DFT results

crystal; space group; system; theory; remark; result; experiment
HfZr2Ti2N5; I4mm; neutral Ti-on-Zr antisite (site 2 of 2), 50-atom cell, from the pure elements; OFR2; doubtful: it includes the strain energy of another functional's geometry; defect formation energy 0.10 eV; -
FrLuSe2; R-3m; (11-20) surface, 10.3 Å film; optB86b-vdW; -; E_vac − E_VBM 4.01 eV; -
Ag2Cu3In(010) surface; Cm, monoclinic; 9.1 Å thick film; optB88-vdW; -; work function φ 4.12 eV; -
ZnWO4; P2/c; -; hybrid DFT (HSE06); -; "a-axis lattice constant 4.704 Å; b 5.747 Å; lattice constant c 4.928 Å; theoretical density 7.809 g/cm³; average distance from each atom to its closest neighbor 1.870 Å; average distance between Zn and its 6 nearest neighbours 2.124 Å"; a = 4.68, b = 5.712, c = 4.933 Å (wolframite, powder x-ray diffraction, on the paper's own axes), density 7.872 g/cm³ (sanmartinite (wolframite type), 298 K, X-ray density, X-ray diffraction)
L12 TiPt3; -; Pb_Ti, substituted fraction x = 1/8; DFT (r2SCAN); -; "a-axis lattice constant 3.944 Å; average bond length at the dopant site (12 nearest neighbors) 2.882 Å; lattice volume change on a per-atom basis 1.773 %"; -
TaWMo4P6; P1, triclinic; -; hybrid DFT (HSE06); -; N(E) within ~0.4 eV of EF 0.372 states/eV per atom; -
full-Heusler TiMn2Ge(110) surface; Fm-3m, cubic; 4.1 Å thick film; DFT (PBEsol); doubtful; work function φ 4.24 eV; -
NiIn6Bi2; P-62m; (10-10) surface, 13.8 Å film; DFT (LDA); doubtful: it includes the strain energy of another functional's geometry; surface energy 0.52 J/m2; -